First-principles data

According to HSE06, BaBiBS$_4$ (#12) has a calculated minimum direct band gap of 2.92 eV, a calculated energy gap including spin-orbit interaction of 2.46 eV and a calculated smallest direct gap including spin–orbit coupling (SOC) of 2.66 eV. Experiment gives it a band gap of 2.34 eV (experimental value quoted from Geng et al.).
At the HSE06 level, SiO$_2$ (#2) shows a calculated minimum direct band gap of 7.69 eV and a calculated energy gap including spin-orbit interaction of 7.67 eV. Measurements on SiO2 (P42/mnm) find an optical gap of 8.75 eV (single crystal, 290 K, optical absorption threshold). Measurements on SiO2 (amorphous, fused silica) find a band gap of 9.0 eV (298 K).